Volume: theory against experiment

### NbCoB2 (Pnma)
| source | value | notes |
|---|---|---|
| lab | 9.72 Å³/atom | diffraction |
| r2SCAN | 9.51 Å³/atom | calculated |
| PET-OMAD-S (machine-learned potential) | 9.373 Å³/atom | calculated |
| PBEsol | 9.37 Å³/atom | calculated |
| r2SCAN+rVV10 | 9.437 Å³/atom | calculated |
| PBE | 9.6 Å³/atom | calculated |

### C2H8Br2N2Zn (Ima2)
| source | value | notes |
|---|---|---|
| lab | 11.61 Å³/atom | 293 K, diffraction |
| r2SCAN+rVV10 | 11.13 Å³/atom | calculated |

### C6H4Cl4GaNSTe (P-1)
| source | value | notes |
|---|---|---|
| lab | 17.83 Å³/atom | 290 K, diffraction |
| r2SCAN+rVV10 | 16.96 Å³/atom | calculated |

### Zr9Ni2P4 (P4/mbm)
| source | value | notes |
|---|---|---|
| lab | 17.74 Å³/atom | 296 K, diffraction |
| PBE | 17.87 Å³/atom | calculated |
| r2SCAN | 17.86 Å³/atom | calculated |

### C3H10CdNO7P (Cc)
| source | value | notes |
|---|---|---|
| lab | 8.83 Å³/atom | 153 K, diffraction |
| r2SCAN+rVV10 | 8.62 Å³/atom | calculated |

### BaNi2(AsO4)2 (R-3)
| source | value | notes |
|---|---|---|
| lab | 12.82 Å³/atom | diffraction |
| r2SCAN | 12.89 Å³/atom | calculated |
| r2SCAN+U+rVV10 | 12.62 Å³/atom | calculated |
| r2SCAN+U | 12.94 Å³/atom | calculated |
| PBE | 13.47 Å³/atom | calculated |
| PBEsol | 12.72 Å³/atom | calculated |

### AgBi2Se3Cl (P21/m)
| source | value | notes |
|---|---|---|
| lab | 25.25 Å³/atom | diffraction |
| PET-MAD-S 1.6 (machine-learned potential) | 26.12 Å³/atom | calculated |
| PBEsol | 24.83 Å³/atom | calculated |
| r2SCAN+rVV10 | 25.42 Å³/atom | calculated |
| PBE | 26.64 Å³/atom | calculated |

### T2-V5SiB2
| source | value | notes |
|---|---|---|
| lab | 11.38 Å³/atom | diffraction |
| PBE | 11.22 Å³/atom | calculated |
| PET-OMAD-S (machine-learned potential) | 10.92 Å³/atom | calculated |
| PBEsol | 10.93 Å³/atom | calculated |
| LDA | 10.66 Å³/atom | calculated |
| r2SCAN | 11.07 Å³/atom | calculated |

### C3H6BiI2NS2 (C2/c)
| source | value | notes |
|---|---|---|
| lab | 17.77 Å³/atom | 100 K, diffraction |
| r2SCAN+rVV10 | 17.77 Å³/atom | calculated |

### CsTe2O6 (R-3m)
| source | value | notes |
|---|---|---|
| lab | 15.55 Å³/atom | 298 K, diffraction |
| lab | 15.51 Å³/atom | 110 K, diffraction |
| r2SCAN | 15.78 Å³/atom | calculated |
| HSE06 | 15.7 Å³/atom | calculated |
| r2SCAN+D4 | 15.67 Å³/atom | calculated |
| PBE | 16.39 Å³/atom | calculated |
| PBEsol | 15.85 Å³/atom | calculated |

### Ag2PS3 (P212121)
| source | value | notes |
|---|---|---|
| lab | 20.21 Å³/atom | diffraction |
| r2SCAN | 20.61 Å³/atom | calculated |
| HSE06 | 22.54 Å³/atom | calculated |

### scheelite-type BaMoO4
| source | value | notes |
|---|---|---|
| lab | 16.67 Å³/atom | 298 K, diffraction |
| PBE | 17.26 Å³/atom | calculated |
| PBE0 | 16.83 Å³/atom | calculated |
| r2SCAN | 16.76 Å³/atom | calculated |
| PBEsol | 16.36 Å³/atom | calculated |
| HSE06 | 16.85 Å³/atom | calculated |